Calculated properties

Sr$_2$Ru$_2$NiIrAs$_4$ in C222, orthorhombic, -3.6% isotropic strain within the (010) plane
functional: DFT-HSE06
volume: 18.9 Å³/atom

ordered Al$_{0.5}$In$_{0.5}$P in Pmn2$_1$, orthorhombic
functional: PET-OMat-S (machine-learned potential)
volume: 23.4 Å³/atom

iridium germanide (IrGe) in P6$_3$/mmc, hexagonal
functional: PET-OMAD-S (machine-learned potential)
volume: 16.0 Å³/atom
measured: IrGe (Pnma): volume = 15.37 Å³/atom (diffraction)

Rb2LiIrF6 in Fm-3m
functional: rev-vdW-DF2
volume: 14.1 Å³/atom

In$_3$Al$_3$Sb$_2$As$_4$ in P3m1, trigonal, external pressure of 2 GPa
functional: PET-OMAD-S+D3(BJ) (machine-learned potential)
volume: 25.9 Å³/atom

Nb-V compound NbV$_2$ in I4$_1$/amd, tetragonal
functional: DFT-PBEsol
volume: 14.7 Å³/atom

Ta2TiB6 in P6/mmm
functional: DFT-PBEsol
volume: 8.8 Å³/atom

lanthanum palladium antimonide (LaPdSb) in F-43m, cubic
functional: DFT-r2SCAN
volume: 26.5 Å³/atom

PtS$_2$Cl$_6$ in P-1, triclinic, external pressure of 4 GPa
functional: HSE06+D3(BJ)
volume: 21.1 Å³/atom

zirconium carbide (Zr$_6$C) in P-31m, trigonal
functional: PET-MAD-S 1.6 (machine-learned potential)
volume: 21.3 Å³/atom

gurimite (Ba$_3$V$_2$O$_8$)
functional: DFT-PBEsol
volume: 15.5 Å³/atom
measured: volume = 15.70 Å³/atom (diffraction)

rubidium tin hydride (RbSnH$_2$) in C2, monoclinic
functional: DFT-PBEsol
volume: 27.8 Å³/atom

ordered InP$_{0.25}$As$_{0.75}$ in Amm2, orthorhombic
functional: SCAN+rVV10
volume: 27.3 Å³/atom

wurtzite InP in P6$_3$mc, hexagonal
functional: DFT-r2SCAN
volume: 25.7 Å³/atom
measured: InP (F-43m): volume = 25.03 Å³/atom (diffraction)

ordered YTe$_{0.5}$Se$_{0.5}$ in R3m, rhombohedral
functional: PET-OMat-S (machine-learned potential)
volume: 26.7 Å³/atom

RbPBr$_6$ in C2/m, monoclinic, -1.5% isotropic strain within the (001) plane
functional: DFT-r2SCAN
volume: 34.0 Å³/atom

Ti-Nb-V-W compound TiNbVW in F-43m, cubic
functional: vdW-DF3-opt2
volume: 15.7 Å³/atom

bismuth tantalum oxide (BiTaO$_4$) in Cm, monoclinic
functional: r2SCAN+D3(BJ)-ATM
volume: 15.2 Å³/atom
measured: BiTaO4 (Pnna): volume = 13.72 Å³/atom (diffraction)

Zn-Y compound Zn$_2$Y in Fd-3m, cubic
functional: MACE-MPA-0 (machine-learned potential)
volume: 19.0 Å³/atom

Pt-In compound Pt$_7$In in Fm-3m, cubic
functional: DFT (LDA)
volume: 15.2 Å³/atom

Cd$_4$Hg$_2$S$_4$TeSe in P1, triclinic
functional: DFT-HSE06
volume: 27.7 Å³/atom

NbSe$_2$H in R3m, rhombohedral
functional: rev-vdW-DF2
volume: 16.8 Å³/atom

Ga$_3$AlN$_2$P$_2$ in Cmm2, orthorhombic
functional: PET-OMAD-S (machine-learned potential)
volume: 15.2 Å³/atom

Mg$_4$BrClI$_6$ in Cm, monoclinic
functional: PET-OMAD-S+D3(BJ) (machine-learned potential)
volume: 29.2 Å³/atom

Sc$_4$PAsBi$_2$ in P2/m, monoclinic
functional: PET-OMat-S (machine-learned potential)
volume: 23.2 Å³/atom

ordered Mg$_{0.25}$Cd$_{0.75}$S in P3m1, trigonal, -1.5% uniaxial strain parallel to [0001]
functional: DFT-PBEsol
volume: 24.0 Å³/atom

D022 VAl$_3$ in I4/mmm, tetragonal
functional: TM
volume: 14.3 Å³/atom

indium gallium antimonide (In$_2$Ga$_5$Sb$_7$) in R3m, rhombohedral
functional: PET-OMAD-S (machine-learned potential)
volume: 30.2 Å³/atom

SiO$_2$ in P6$_3$22, hexagonal
functional: Vashishta (force field)
volume: 15.1 Å³/atom
measured: SiO2 (P3221): volume = 12.56 Å³/atom (diffraction)

ordered Hf$_{0.5}$Ti$_{0.5}$Te$_2$ in P2/m, monoclinic
functional: r2SCAN+D3(BJ)
volume: 28.9 Å³/atom

ScMgLa2 in Pmm2
functional: DFT-r2SCAN
volume: 29.9 Å³/atom

Si2CGe in I-42d, -0.75% biaxial strain in the (001) plane
functional: DFT-r2SCAN
volume: 14.8 Å³/atom